{"formula": "SrNiSeO₆", "sg": "#149", "case": "lattice parameters set to SrNiTeO₆ values", "xc": "evGW0@r2SCAN", "theoretical bandgap energy [eV]": 2.98}
{"formula": "Ag7Cd", "sg": "Fm-3m", "xc": "WC", "theoretical bandgap energy [eV]": 0.00}
{"formula": "NbRuFeIn", "sg": "#216", "case": "(001) in-plane biaxial strain of +3%", "xc": "vdW-DF", "theoretical bandgap energy [eV]": 0.00}
{"formula": "Tl₂SiS₃", "sg": "#12", "xc": "DFT-HSE06", "theoretical bandgap energy [eV]": 2.81, "measured": "Tl2SiS3 (P-1): band gap = 2.6 eV"}
{"formula": "PtSSe", "sg": "P3m1", "case": "+1% uniaxial strain along [11-20]", "xc": "LAK", "theoretical bandgap energy [eV]": 0.29}
{"formula": "PtAuO2", "sg": "P2/m", "case": "-2% uniaxial strain along [001]", "xc": "DFT-HSE06", "theoretical bandgap energy [eV]": 0.00}
{"formula": "double perovskite strontium yttrium tantalate", "case": "pressurized to 12 GPa", "xc": "DFT-r2SCAN", "theoretical bandgap energy [eV]": 4.54, "measured": "Sr2YTaO6 (P21/c) at ambient pressure: band gap = 4.7 eV (powder, diffuse reflectance)"}
{"formula": "Ca₂Ni₄AgP₃", "sg": "#115", "xc": "DFT-HSE06", "theoretical bandgap energy [eV]": 0.00}
{"formula": "SnZnSe2", "sg": "P3m1", "case": "at 6 GPa", "xc": "LC-ωPBE", "theoretical bandgap energy [eV]": 3.97}
{"formula": "ordered MgGeP₁.₅As₀.₅", "sg": "#5", "case": "P1 configuration, 67% heteroatomic pairs", "xc": "DFT (LDA)", "theoretical bandgap energy [eV]": 1.27}
{"formula": "Ba₂SiS₄ (barium thiosilicate)", "sg": "#40", "xc": "DSH", "theoretical bandgap energy [eV]": 4.86}
{"formula": "Nb₄MnRu", "sg": "#51", "xc": "AM05", "theoretical bandgap energy [eV]": 0.00}
{"formula": "chalcopyrite zinc tin arsenide", "case": "+1.6% strain applied along the [110] axis", "xc": "DFT-r2SCAN", "theoretical bandgap energy [eV]": 0.24, "measured": "unstrained ZnSnAs2 (I-42d): band gap = 0.7 eV (polycrystal, thermal gap from Arrhenius slope of high-temperature conductivity)"}
{"formula": "Nb₂CoCu", "sg": "#139", "case": "-3% strain applied along the [110] axis", "xc": "DFT-HSE06", "theoretical bandgap energy [eV]": 0.00}
{"formula": "C₁₂H₄F₄At₂O₂", "sg": "#2", "xc": "HSE06+D3(BJ)", "theoretical bandgap energy [eV]": 1.76}
{"formula": "Cd3SbCl3", "sg": "Pm", "xc": "DD-PBE0", "theoretical bandgap energy [eV]": 1.91}
{"formula": "Zr₄SnS₁₀", "sg": "#12", "xc": "HSE06+D3(BJ)", "theoretical bandgap energy [eV]": 1.54}
{"formula": "TiMoIr₂Co₄", "sg": "#38", "xc": "PBEsol+DMFT", "theoretical bandgap energy [eV]": 0.00}
{"formula": "SiC (silicon carbide)", "sg": "#156", "xc": "GW (G0W0@r2SCAN)", "theoretical bandgap energy [eV]": 2.81, "measured": "SiC (4H, P63mc): band gap = 3.3 eV"}
{"formula": "InAu2Sb", "sg": "P4/mmm", "case": "-0.5% uniaxial strain along [100]", "xc": "DFT-HSE06", "theoretical bandgap energy [eV]": 0.00}
{"formula": "TaNb₂Co₈Al", "sg": "#160", "case": "-0.5% strain applied along the [0001] axis", "xc": "DFT-PBEsol", "theoretical bandgap energy [eV]": 0.00}
{"formula": "3R beta-CuCNS", "case": "-1.6% strain applied along the [112̄0] axis", "xc": "DFT-HSE06", "theoretical bandgap energy [eV]": 3.56, "measured": "unstrained CuCNS (beta, hexagonal (rhombohedral), R3m): band gap = 3.6 eV (powder, UV-visible absorption)"}
{"formula": "Cs4CdZnGe2", "sg": "C2/m", "case": "+3% biaxial strain in the (001) plane", "xc": "DFT-PBEsol", "theoretical bandgap energy [eV]": 0.26}
{"formula": "Co₄N (tetracobalt nitride)", "sg": "#221", "case": "(001) in-plane biaxial strain of +2.25%", "xc": "PBEsol+SOC", "theoretical bandgap energy [eV]": 0.00}
{"formula": "In₂B₂N₃P", "sg": "#160", "xc": "MS-B86bl", "theoretical bandgap energy [eV]": 0.00}
{"formula": "Hf₂NbSe₂Te₄", "sg": "#156", "xc": "r2SCAN+D3(BJ)", "theoretical bandgap energy [eV]": 0.00}
{"formula": "La₂Pt₃ZnSb₄", "sg": "#115", "xc": "DFT-HSE06", "theoretical bandgap energy [eV]": 0.00}
{"formula": "MgAgAlSe₃", "sg": "#9", "xc": "DFT-r2SCAN", "theoretical bandgap energy [eV]": 1.87}
{"formula": "Sb₂InSn", "sg": "#123", "xc": "DFT-HSE06", "theoretical bandgap energy [eV]": 0.00}
{"formula": "Mn₄AgC₂As", "sg": "#187", "xc": "HISS", "theoretical bandgap energy [eV]": 0.00}
{"formula": "TaPt₆Sn", "sg": "#123", "case": "(001) in-plane biaxial strain of -1.5%", "xc": "DFT (LDA)", "theoretical bandgap energy [eV]": 0.00}
{"formula": "C₄H₅N₃O₂", "sg": "#1", "case": "pressurized to 6 GPa", "xc": "vdW-DF-cx", "theoretical bandgap energy [eV]": 1.88}